[PBEsol] Sn2HfBa3O9 in P-3m1: V/N = 14.1 A^3/atom
[GFN1-xTB (tight binding)] WMo3Se8 in P-6m2, +1.5% uniaxial strain along [11-20] (remark: doubtful: it relaxed to a cell whose proportions differ from the given one's by over 8%): V/N = 20.0 A^3/atom
[r2SCAN+SOC] SnAuCu in I4/mmm, (001) biaxial strain, ε = +1.5%: V/N = 18.2 A^3/atom
[MACE-MPA-0 (machine-learned potential)] FeB-type TiSi, (001) biaxial strain, ε = +1%: V/N = 14.9 A^3/atom
[HSE06] AlB2-type CaSi2 in P6/mmm: V/N = 20.3 A^3/atom [expt.: CaSi2 (P-3m1): volume = 22.25 Å³/atom (diffraction)]
[LDA] NiSrSeO6 in P312: V/N = 11.8 A^3/atom
[r2SCAN] Pb2Ga2KCs in P4mm: V/N = 35.3 A^3/atom
[PET-MAD-S 1.6 (machine-learned potential)] InGaBP3 in Cm: V/N = 18.5 A^3/atom
[LDA] SnGa2PdCa in I4mm: V/N = 20.1 A^3/atom
[r2SCAN] Mg3SSe2 in Immm: V/N = 19.4 A^3/atom
[r2SCAN] Cu2B2S3Se in C2: V/N = 14.7 A^3/atom
[r2SCAN] Zn5Sr in P6/mmm: V/N = 18.2 A^3/atom [expt.: Zn5Sr (Pnma): volume = 19.59 Å³/atom (diffraction)]
[PBEsol] GaAlB2N4 in Pm, +3% biaxial strain in the (010) plane: V/N = 8.6 A^3/atom
[vdW-DF2] AlSc3N4 in C2/m, (001) biaxial strain, ε = +1.5%: V/N = 11.5 A^3/atom
[ωB97X] HfOS in P4/nmm: V/N = 13.5 A^3/atom
[r2SCAN] CaP4 in P21/c: V/N = 23.2 A^3/atom
[MACE-MPA-0 (machine-learned potential)] Li2GeMoN4 in I-4: V/N = 12.4 A^3/atom
[PET-OMAD-S (machine-learned potential)] TaRbF3 in Pm-3m: V/N = 15.6 A^3/atom
[r2SCAN] Pt4AlGa3Ge4 in P-43m: V/N = 17.6 A^3/atom
[r2SCAN+SOC] MgZn5Te6 in P-31m: V/N = 24.2 A^3/atom
[PBEsol] InY2 in P63/mmc: V/N = 27.3 A^3/atom [expt.: volume = 28.26 Å³/atom (diffraction)]
[HSE06] Sn2Mo2CGe3 in Pmm2 (remark: doubtful: it relaxed to a cell whose proportions differ from the given one's by over 8%): V/N = 20.5 A^3/atom
[r2SCAN+SOC] C3Si in Pmma: V/N = 8.0 A^3/atom
[rev-vdW-DF2] Ge8S3SeTe4 in R-3m: V/N = 24.4 A^3/atom
[LDA] Al3In2N2Sb3 in R3m: V/N = 22.3 A^3/atom
[HSE06] Cu3Pt in Pm-3m, uniaxially strained by +1% along [110]: V/N = 12.8 A^3/atom
[PBEsol] Cd4ZnBeSe6 in Cm: V/N = 24.8 A^3/atom
[MS-B86bl] SnCa2F8 in C2/m: V/N = 14.9 A^3/atom
[r2SCAN] CuPt5 in P4/mmm: V/N = 14.7 A^3/atom
[sX-LDA] PbSnSe2 in P4/mmm, +1.6% biaxial strain in the (001) plane: V/N = 28.1 A^3/atom
[rSCAN] SnIrNb in F-43m: V/N = 19.8 A^3/atom
[MACE-MPA-0 (machine-learned potential)] TiCu2Ag2S4 in I-42m: V/N = 20.4 A^3/atom